Formula & Space group & System & Theory & Remark & Computed energy band gap [eV] & measured \\
\hline
niobium rhenium sulfide NbReS$_{4}$ & P$\bar{6}$m2 & at 6 GPa & MS2 & - & 0.00 & NbReS4 (alloy, P-6m2): optical gap = 1.03 eV (1 layer, FTIR absorption onset) \\
Cu2InAlO4 & C2/m & +0.5% biaxial strain in the (001) plane & HSE06 & - & 2.32 & - \\
strontium ruthenium iron oxide Sr$_{2}$RuFeO$_{6}$ & P4/mmm & - & rSCAN & - & 0.00 & - \\
SnSi11 & Cm & at 2 GPa & LAK & - & 0.48 & - \\
AlGaPAs & Pmc2$_{1}$ & sheared by +1.2% between the [001] and [010] axes & LAK & - & 1.82 & - \\
ordered Sc$_{0.5}$Al$_{0.5}$N & R$\bar{3}$m & - & AM05 & - & 0.63 & - \\
strontium lead titanium oxide SrPbTi$_{2}$O$_{6}$ & Imm2 & [001] axis strained uniaxially by +3% & HSE06 & - & 3.67 & Pb0.5Sr0.5TiO3 (alloy): optical gap = 3.55 eV (film) \\
chalcopyrite CuInSe2 & I-42d & - & PBE0+D3(BJ) & - & 1.24 & band gap = 1.0 eV \\
ordered Al$_{0.75}$Ga$_{0.25}$Sb & P$\bar{4}$3m & (001) in-plane biaxial strain of +2% & HSE06@PBE & - & 0.82 & - \\
Sr$_{3}$BAsO$_{3}$ & P6$_{3}$/mmc & cell parameters taken from Ba$_{3}$BAsO$_{3}$ & HSE06@PBE & - & 1.95 & - \\
iron cobalt zinc silicide FeCoZnSi & F$\bar{4}$3m & at 6 GPa & PW91 & - & 0.00 & - \\
indium gallium aluminum nitride In$_{2}$GaAl$_{3}$N$_{6}$ & Cm & [100] axis strained uniaxially by -2.4% & PBE+D3(BJ) & - & 1.73 & - \\
Mn-Fe-Co compound MnFeCo$_{6}$ & P4/mmm & (100) in-plane biaxial strain of +1.2% & PBEsol & - & 0.00 & - \\
NaSbBr2Cl2 & Pm & - & PBE0@PBE & - & 3.27 & - \\
lead iron tantalum oxide Pb$_{2}$FeTaO$_{6}$ & P4/mmm & - & r2SCAN & not the ground state & 0.00 & - \\
In$_{7}$As$_{3}$PSb$_{3}$ & P1 & - & HSE06+D3(BJ) & - & 0.16 & - \\
Sn2Ge2SSe3 & Pm & -2.4% uniaxial strain along [100] & PBEsol0 & - & 1.59 & - \\
FeMo2 & P-3m1 & P-3m1 order with 50% unlike pairs & r2SCAN+rVV10 & - & 0.00 & - \\
SMoO$_{6}$ & P42$_{1}$2 & - & PBEsol & - & 0.33 & - \\
GeTiO4 & F-43m & - & PBE0 & - & 6.84 & - \\
InGaN2 & P3m1 & +1.5% uniaxial strain along [1-100] & LDA & - & 0.43 & In0.5Ga0.5N (alloy, wurtzite, P63mc): band gap = 1.75 eV (film, 295 K, optical absorption) \\
B$_{4}$N$_{3}$As & Pmm2 & cell parameters taken from B$_{4}$N$_{3}$P & HSE06 & doubtful: the step to a band edge, which was taken from another method's bands, may not hold here & 0.96 & - \\
elpasolite Cs2LiYCl6 & Fm-3m & at 1.5 GPa & LDA (VWN) & - & 4.71 & Cs2LiYCl6 (Fm-3m) at ambient pressure: band gap = 7.5 eV (estimate from optical spectroscopy) \\
ordered CdS$_{0.5}$Te$_{0.5}$ & P6$_{3}$mc & - & PBEsol+D3(BJ) & doubtful: the gap is so narrow that the bands may be crossed or inverted & 0.11 & - \\